First-principles data

| crystal | space group | method | formation energy [eV per atom] | lab value |
|---|---|---|---|---|
| copper germanium selenide | Cc | r²SCAN | -0.29 | formation enthalpy = -173.9 kJ/mol (powder, 298 K, EMF with a solid Cu+ electrolyte) |
| Lu₃Fe₅O₁₂ | Ia3̄d | r2SCAN+U | -2.54 | - |
| Sn₂IF₃ | Pmmn | HSE06+D3 | -1.83 | - |
| KMgAlSb₂ | I4̄m2 | HSEsol | -0.48 | - |
| RbTlSn2F6 | P1 | r2SCAN+rVV10 | -2.48 | - |
| AuVF₆ | P1̄ | r2SCAN+U | -2.24 | - |
| K₄EuSi₂Te₆ | R3 | PBE | -0.87 | - |
| alpha-potassium tetrahydroborate | F4̄3m | r²SCAN | -0.45 | formation enthalpy = -227 kJ/mol (cubic, 298 K) |
| CsTlO2 | R-3m | r2SCANh | -1.01 | - |
| RbTl₂SbF₆ | Cm | r2SCAN+rVV10 | -2.38 | - |
| GdNi₄Au | F4̄3m | r²SCAN | -0.32 | - |
| TmNi3Be2 | P6/mmm | PBE | -0.50 | - |